{"formula": "CuIn₂PS₂", "sg": "I4̄m2", "xc": "hybrid DFT (HSE06)", "calculated band gap [eV]": 1.0}
{"formula": "GaAl2N3", "sg": "Cm", "xc": "G0W0 with spin-orbit coupling", "calculated band gap [eV]": 5.2, "expt.": "GaAl2N3 (alloy, P63mc): band gap 4.87 eV (film, optical transmittance and reflectance)"}
{"formula": "CrTiO₄", "sg": "P2₁/c", "xc": "r2SCAN+U", "calculated band gap [eV]": 0.0}
{"formula": "CaLaMgTaO₆", "sg": "P2₁", "xc": "hybrid DFT (HSE06)", "calculated band gap [eV]": 6.0}
{"formula": "Ba3Sn2P4", "sg": "P21/c", "xc": "hybrid DFT (HSE06)", "calculated band gap [eV]": 1.3}
{"formula": "ordered Cd₀.₅Zn₀.₅Se", "sg": "P4̄m2", "xc": "hybrid DFT (HSE06)", "calculated band gap [eV]": 1.8, "expt.": "Cd0.5Zn0.5Se (alloy, F-43m): band gap 2.1 eV (experimental value quoted from Adachi's 2009 compilation)"}
{"formula": "BaBi₂O₄", "sg": "C2/m", "xc": "hybrid DFT (HSE06)", "calculated band gap [eV]": 3.8}
{"formula": "K₆SrCl₈", "sg": "Fm3̄m", "xc": "hybrid DFT (HSE06)", "calculated band gap [eV]": 6.5}
{"formula": "Tb₂MgS₄", "sg": "I4̄2d", "xc": "DFT (r2SCAN)", "remark": "4f levels left out", "calculated band gap [eV]": 2.6}
{"formula": "Cd₃Ga₂Te₆", "sg": "C2", "xc": "hybrid DFT (HSE06)", "calculated band gap [eV]": 1.5}
{"formula": "MgZrI6", "sg": "P-31c", "xc": "hybrid DFT (HSE06)", "calculated band gap [eV]": 2.5}
{"formula": "V₂RuGe", "sg": "Ama2", "xc": "DFT (r2SCAN)", "calculated band gap [eV]": 0.0}
{"formula": "In₄SbS₈", "sg": "F4̄3m", "xc": "r2SCAN+rVV10", "calculated band gap [eV]": 0.0}
{"formula": "NaAg₃O₂", "sg": "Ibam", "xc": "evGW0", "calculated band gap [eV]": 2.1}
{"formula": "LaCuTeS", "sg": "P2₁/c", "xc": "r2SCAN+rVV10", "calculated band gap [eV]": 0.7}
{"formula": "BiRuO₅", "sg": "P1", "xc": "r2SCAN+rVV10", "calculated band gap [eV]": 0.2}
{"formula": "Mg2Au", "sg": "P4/mmm", "xc": "DFT (r2SCAN)", "calculated band gap [eV]": 0.0}
{"formula": "SrY₂Se₄", "sg": "Pnma", "xc": "G0W0 with spin-orbit coupling", "calculated band gap [eV]": 2.8}
{"formula": "PbAl₂S₄", "sg": "Cccm", "xc": "hybrid DFT (HSE06)", "calculated band gap [eV]": 3.5}
{"formula": "Ba₃(PO₄)₂", "sg": "R3̄m", "xc": "DD-r2SCANH with spin-orbit coupling", "calculated band gap [eV]": 8.8}
{"formula": "AgO", "sg": "P21/c", "xc": "hybrid DFT (HSE06)", "calculated band gap [eV]": 1.1, "expt.": "band gap 0.7 eV (monoclinic)"}
{"formula": "Mg₂InAsN₄", "sg": "Pmn2₁", "xc": "hybrid DFT (HSE06)", "calculated band gap [eV]": 3.0}
{"formula": "Hf₄ZnN₂", "sg": "Cmcm", "xc": "r2SCAN+rVV10", "calculated band gap [eV]": 0.0}
{"formula": "AgCuZnSiTe₄", "sg": "I4̄", "xc": "DD-r2SCANH with spin-orbit coupling", "calculated band gap [eV]": 1.4}
{"formula": "La₃BiS₆", "sg": "P2₁/m", "xc": "DFT (r2SCAN)", "calculated band gap [eV]": 1.4}
{"formula": "γ-SeO₂", "xc": "HSE06+D3", "calculated band gap [eV]": 5.2}
{"formula": "Ge₂As₂Te₅", "sg": "P3̄m1", "xc": "hybrid DFT (HSE06)", "calculated band gap [eV]": 0.5}
{"formula": "Na2ZnPtO4", "sg": "P2/m", "xc": "DFT (r2SCAN)", "calculated band gap [eV]": 1.4}
{"formula": "AgCu₂AsTe₄", "sg": "I4̄", "xc": "hybrid DFT (HSE06)", "calculated band gap [eV]": 0.0}
{"formula": "CuCd₂GaTe₄", "sg": "I4̄", "xc": "DD-RSH-CAM with spin-orbit coupling", "calculated band gap [eV]": 1.4}
{"formula": "ZnInAsSe", "sg": "R3m", "xc": "hybrid DFT (HSE06)", "calculated band gap [eV]": 0.9}
{"formula": "Ca₃MgSe₄", "sg": "Cmmm", "xc": "hybrid DFT (HSE06)", "calculated band gap [eV]": 3.1}